First-principles data

DFT-PBEsol gives tetragonal YTiZrIr₂ in I4̄m2, #119 a formation energy of -0.72 eV/atom. SevenNet-0 (machine-learned potential) predicts that tetragonal Ni₅Ag₂Sn in I4/mmm, #139 has an elastic constant C44 of 59.55 GPa, a Poisson's ratio (Hill average) of 0.369, a longitudinal speed of sound in a polycrystal of 4.402 km/s, a transverse speed of sound in a polycrystal of 2.004 km/s and an elastic Debye temperature of 281.6 K. DD-r2SCANH gives monoclinic ScGaCl₆ in C2, #5 a computed band gap of 6.24 eV. DFT-r2SCAN predicts that rhombohedral ZrSi₄C₅ in R3m, #160 has a computed band gap of 0.97 eV. DFT-PBEsol predicts that orthorhombic ZrMoSi₄C₆ in Pmm2, #25 has a lattice constant a of 3.152 Å, a lattice constant b of 3.174 Å, a lattice constant c of 13.92 Å, a density of 4.429 g/cm³ and a mean distance to the nearest neighbour of 1.929 Å. DFT (LDA) predicts that orthorhombic InBPAs in Pmn2₁, #31 has a computed band gap of 0.15 eV. AM05 predicts that rhombohedral Mg₂ZrPbO₆ in R3, #146 has a computed band gap of 1.99 eV. r2SCAN+D3(BJ) predicts that TiWS2Se2 in P-3m1 (+0.5% biaxial strain in the (0001) plane) has a lattice constant a of 3.324 Å, a lattice constant c of 25.07 Å, a density of 6.282 g/cm³, a mean distance to the nearest neighbour of 2.460 Å, a shortest distance from Ti to its first shell of neighbours of 2.404 Å and a longest distance from Ti to its first shell of neighbours of 2.551 Å. DFT-PBEsol gives tetragonal Rh₅Ni₂ in I4/mmm, #139 (at a pressure of 2 GPa) (remark: doubtful) a magnetic moment of 0.09 μB/atom. DFT-r2SCAN gives Zr3Ru2Si4 in C2/m a volume of 16.4 Å³/atom. DFT (LDA) gives ZrSn3Se8 in P-3m1 (remark: without LO-TO splitting) a highest zone-center phonon of 245 cm-1. PET-OMat-S (machine-learned potential) predicts that Pd5Hg in C2/m has a lowest optical phonon at the zone centre (negative if imaginary) of 77.82 cm⁻¹. DFT-PBEsol gives trigonal Rh₅NiCu₄ in P3m1, #156 (lattice parameters set to Co₅NiCu₄ values) a mean distance to the nearest neighbour of 2.424 Å and a mean distance from the Rh site to its 12 nearest neighbours of 2.501 Å. DFT-r2SCAN gives tetragonal Co₄InSn₂Sb in I4/mmm, #139 (lattice parameters set to Ag₄InSn₂Sb values) a density of states within about 0.2 eV of the Fermi level of 1.007 states/eV per atom, a spin polarisation near the Fermi level of -44.23 % and a largest spin moment on one atom of 1.935 μB. MACE-MPA-0 (machine-learned potential) predicts that rhombohedral V₂Co₃NiSi₆ in R3m, #160 has a bulk modulus of 155 GPa. DFT (LDA) predicts that trigonal AlB₂NSb₂ in P3m1, #156 has a formation energy of -0.06 eV/atom. DFT-PBEsol predicts that a sheet of CdSnSeTe (+1% biaxial strain in its plane) (remark: without LO-TO splitting) has a highest zone-center phonon of 176 cm-1. HSE12s gives rhombohedral RbAmO₂F₂ in R3̄m, #166 ((112̄0) biaxial strain, ε = +0.75%) a largest spin moment on one atom of 3.594 μB. DFT-r2SCAN gives Hf5Te4 in I4/m (+1% biaxial strain in the (001) plane, other dimensions held) a mean distance to the nearest neighbour of 2.931 Å, a shortest distance from Te to its first shell of neighbours of 2.909 Å and a longest distance from Te to its first shell of neighbours of 3.104 Å. PET-OMAD-S (machine-learned potential) gives tetragonal TiNbSi₂As₂ in P4mm, #99 an elastic constant C44 of 86.59 GPa, a Poisson's ratio (Hill average) of 0.227, a longitudinal speed of sound in a polycrystal of 6.505 km/s, a transverse speed of sound in a polycrystal of 3.867 km/s and an elastic Debye temperature of 510.1 K. DFT-PBEsol gives RbPbIBr2 in Cmc21 a formation energy of -1.31 eV/atom. DFT-HSE06 predicts that hexagonal Hg₃S₂Se in P6₃mc, #186 has a formation energy of -0.24 eV/atom. HSE06+D3(BJ) predicts that triclinic C₆H₈N₃O₅Re in P1̄, #2 has a computed band gap of 4.46 eV. HSE06+D3 predicts that monoclinic C₁₄H₁₂F₄I₂N₂ in P2₁/c, #14 (remark: doubtful: two programs disagree under rVV10) has a lattice constant c of 13.58 Å. In experiments on C14H12F4I2N2 (P21/c), a = 11.057, b = 5.703, c = 14.014 Å (123 K, X-ray diffraction, on the paper's own axes).